Calculated properties

## Cd2SnO4(010) surface (No. 12), film thickness 8.2 Å
HISS+SOC results
ionisation energy: 7.04 eV

## FePtPdNi5 (No. 47), neutral Pt antisite on the Pd site, pure-element reservoirs, 32-atom supercell
PET-OMat-S (machine-learned potential) results
formation energy E_f: -0.33 eV

## HfAuIn (No. 187), Ag-on-Au substitution, site fraction 1/12
r2SCAN+rVV10 results
remark: doubtful
DOS within ~0.4 eV of EF: 0.438 states/eV per atom

## BaAgSbSe3(110) surface (No. 11), film thickness 11.3 Å
DFT-r2SCAN results
ionisation energy: 4.40 eV

## BiTaO4 (No. 2), Mg-on-Bi substitution (site 1 of 2), site fraction 1/4
DFT-HSE06 results
computed largest spacing between adjacent energy levels near the Fermi level: 2.914 eV
computed E_LUMO − E_HOMO: 0.915 eV
net spin magnetic moment per cell: 1 Bohr magnetons
largest atomic spin magnetic moment: 0.247 Bohr magnetons
measured: undoped BiTaO4 (P-1): band gap 2.77 eV (powder, UV-visible diffuse reflectance)

## Y4AuAg3 (No. 123), neutral Y antisite on the Au site, 32-site supercell
mBEEF results
DOS within ~0.4 eV of EF: 0.801 states/eV per atom

## Hf2Rh2Au (No. 127)
MACE-MPA-0 (machine-learned potential) results
V/N: 17.9 Å^3/atom

## LaPdGa5 (No. 123), neutral Pd-site vacancy, 28-site supercell
DFT-HSE06 results
DOS within ~0.4 eV of EF: 0.364 states/eV per atom